{"compound": "CrF2(0 1 0) surface", "space_group": "P21/c", "system": "film thickness 11.6 Å", "method": "PBE+U", "ionization energy [eV]": 5.38}
{"compound": "beta-Ga2O3(1 0 0) surface", "space_group": "C2/m", "system": "film thickness 6.1 Å", "method": "WC", "ionization energy [eV]": 7.27}
{"compound": "AlGaTe2", "system": "lead atom occupying a gallium lattice site (Pb_Ga) in a sheet, doped with 20% lead", "method": "PBEsol+D3(BJ)", "ionization energy [eV]": 4.24}
{"compound": "wurtzite ZnTe", "space_group": "P63mc", "system": "(10-10) surface, 11.3 Å film", "method": "DFT (PBE)", "ionization energy [eV]": 5.21, "measured": "ZnTe (F-43m): ionisation energy = 5.79 eV"}
{"compound": "AsGa5P4(11-20) surface", "space_group": "R3m", "system": "film thickness 7.8 Å", "method": "hybrid DFT (HSE06)", "ionization energy [eV]": 5.71}
{"compound": "Bi2CdK2Zn(11-20) surface", "space_group": "P-6m2", "system": "film thickness 7.2 Å", "method": "DFT (PBE)", "ionization energy [eV]": 3.68}
{"compound": "CaLi2O4Si(1 0 0) surface", "space_group": "I-42m", "system": "film thickness 12.6 Å", "method": "DFT (r2SCAN)", "ionization energy [eV]": 7.13}
{"compound": "Ga2SSe", "space_group": "P-3m1", "system": "two-dimensional crystal, thickness of 3 layers", "method": "HSE06@PBE", "remark": "doubtful", "ionization energy [eV]": 6.11}
{"compound": "sinoite (N2OSi2)", "system": "(0 1 0) face, film thickness 11.0 Å", "method": "DFT (PBEsol)", "ionization energy [eV]": 6.62}
{"compound": "r-BN", "space_group": "R3m", "system": "two-dimensional crystal, thickness of 3 layers", "method": "hybrid DFT (HSE06)", "remark": "doubtful", "ionization energy [eV]": 6.41}
{"compound": "AgBrCl3Li3(1 0 0) surface", "space_group": "I4mm", "system": "film thickness 12.9 Å", "method": "DFT (PBE)", "ionization energy [eV]": 5.79}
{"compound": "Al2SSe(1 0 0) surface", "space_group": "Pmn21", "system": "film thickness 5.6 Å", "method": "DFT (PBE)", "ionization energy [eV]": 5.02}
{"compound": "Al2CS", "space_group": "R3m", "system": "(11-20) surface, 8.6 Å film", "method": "DFT (PBEsol)", "ionization energy [eV]": 4.65}
{"compound": "paraguanajuatite (Bi2Se3)", "system": "two-dimensional crystal, 1L", "method": "r²SCAN+rVV10", "ionization energy [eV]": 6.21}
{"compound": "alpha-GeSe", "system": "two-dimensional crystal, thickness of 2 layers", "method": "rev-vdW-DF2", "ionization energy [eV]": 4.70, "measured": "GeSe (orthorhombic (GeS-type, Pnma)): ionisation energy = 5.47 eV (photoemission)"}
{"compound": "AlAs3Ga2(0 1 0) surface", "space_group": "Imm2", "system": "film thickness 6.1 Å", "method": "HSE06@PBE", "ionization energy [eV]": 5.62}